Crystal; Space group; Case; observed; Method; Remark; Result
Au2CuSn3; P63/mmc; Ga substituting for Au, 25% Ga; -; DFT-PBE; doubtful; DOS within ~0.4 eV of EF 0.400 states/eV per atom
tetragonal K3TaNb2O9; #99; V_{Nb}^0 center (site 2 of 2), 30-atom host supercell, chemical potentials taken from the elemental phases; -; DFT-PBEsol; -; formation energy 17.36 eV
tetragonal IrCuAl4; #97; -; -; DFT-PBEsol; -; V/N 15.0 Å³/atom
Pd (palladium); -; (001) surface plane, slab thickness = 9.8 Å; Pd (fcc, Fm-3m): mean surface energy 2.1 J/m²; DFT-PBE; doubtful: it includes the strain energy of another functional's geometry; E_surf 1.67 J m-2
Ti4Si3Ge; Pmmm; -; -; PET-OMat-S (machine-learned potential); -; formation energy -0.51 eV per atom
stishovite (silicon(IV) oxide); -; Nb_{Si} center, site fraction 1/8; undoped SiO2 (P42/mnm): optical gap 8.75 eV (single crystal, 290 K, optical absorption threshold); DFT (LDA); -; "calculated largest eigenvalue gap in the neighborhood of the Fermi level 2.354 eV; calculated energy gap between occupied and unoccupied states 0.462 eV"
rhombohedral ordered Al0.25Ga0.75H3; #166; -; -; DFT-PBE; -; bulk modulus K 32 GPa
hcp copper; #194; N_{i}^0 center, 36-atom supercell; -; DFT-PBEsol; -; DOS within ~0.4 eV of EF 0.285 states/eV per atom
GeSi5; P3m1; -; -; DFT-PBE; -; "unit cell dimension a 3.898 angstrom; cell length c 9.543 angstrom; crystallographic density Dx 2.817 g/cm³; mean NN distance 2.375 angstrom; shortest distance between non-H atoms 2.363 angstrom"
rhombohedral Bi2Te3 (dibismuth tritelluride); #166; -; hole mass 0.2 m_e (300 K); PBE+D3(BJ); doubtful: the gap is so narrow that the bands may be inverted; hole effective mass (harmonic mean over directions) 0.065 m₀
tetragonal ZrCuSi2; #129; -; -; PET-MAD-S 1.6 (machine-learned potential); -; V/N 15.5 Å³/atom
Hf2CSn MAX phase; -; In_{Sn} center, site fraction 1/8; -; DFT-PBEsol; -; substitutional energy 0.17 eV